Computed values

When NSc (Fm-3m) is measured, the highest zone-centre phonon is 340.7 cm⁻¹ (film, spectroscopic ellipsometry).
Task: estimate the LAK result for rock salt NSc (remark: without LO-TO splitting).
Answer: highest optical phonon frequency at Γ 315 cm^-1

Task: estimate the DFT (PBEsol) result for rhombohedral AlGaP2 (space group #160) ((0001) biaxial strain, ε = +4.5%).
Answer: lowest zone-center optical phonon frequency (negative if imaginary) 92.13 cm^-1